barium tellurite (BaTeO<sub>3</sub>) (space group P2<sub>1</sub>/m, No. 11), (001) slab, 6.8 Å film by HSE06@PBE -> calculated band-gap energy 4.99 eV; vs measured: bulk BaTeO3 (P21/m): band gap = 3.7 eV (powder, diffuse reflectance)
ordered Sc<sub>0.5</sub>In<sub>0.5</sub>N (space group Pmmn, No. 59) by DFT-PBEsol -> calculated band-gap energy 1.71 eV
InGaAs2 (space group P3m1), (11-20) surface, 4.1 Å film by DFT-PBEsol -> calculated band-gap energy 1.68 eV; vs measured: bulk Ga0.5In0.5As (alloy, F-43m): band gap = 0.81 eV
V<sub>6</sub>CdGe (space group Pm-3, No. 200) by DFT-PBEsol -> calculated band-gap energy 0.00 eV
Te (space group C2) by DFT-HSE06 -> calculated band-gap energy 0.60 eV; vs measured: Te (P3121): band gap = 0.34 eV (crystalline Te)
SnSSe (space group P3m1, No. 156) by DFT-HSE06 -> calculated band-gap energy 1.42 eV; vs measured: SnSSe (alloy, P-3m1): band gap = 1.59 eV (nanostructure, diffuse reflectance)
ordered Hf<sub>0.5</sub>Zr<sub>0.5</sub>O<sub>2</sub> (space group Pc, No. 7), (010) slab, 5.2 Å film by DFT-PBEsol (remark: doubtful: the cells may differ in a second way, such as a distortion that only some of them made, so their differences needn't come from the stated change) -> calculated band-gap energy 3.96 eV
KRbAl<sub>2</sub>Ge<sub>2</sub>O<sub>8</sub> (space group P3, No. 143) by HSE06@PBE -> calculated band-gap energy 5.49 eV
SbGa<sub>2</sub>AlP<sub>4</sub> (space group C2, No. 5) by rev-vdW-DF2 -> calculated band-gap energy 0.00 eV
InAlPAs (space group R3m, No. 160), (11-20) slab, 4.1 Å film by DFT-PBEsol -> calculated band-gap energy 1.82 eV
PbAl<sub>2</sub>HfO<sub>6</sub> (space group P-3m1, No. 164), (11-20) slab, 7.0 Å film by DFT-HSE06 -> calculated band-gap energy 2.86 eV
orthorhombic tridymite (SiO2) (space group C2221), (110) surface, 4.4 Å film by PBE+D3(BJ) -> calculated band-gap energy 5.34 eV; vs measured: bulk SiO2 (hexagonal, P3121): band gap = 8.9 eV (direct)